Simulation summary

At the PBEsol level, orthorhombic Ba2InSmTe5 (Cmc21) shows a cell parameter a of 4.534 Å, a b lattice parameter of 20.094 Å and a cell parameter along the c axis of 13.935 Å. Experiment gives Ba2InSmTe5 (Cmc21) a = 4.535, b = 20.151, c = 14.086 Å (153 K, diffraction, on the paper's own axes).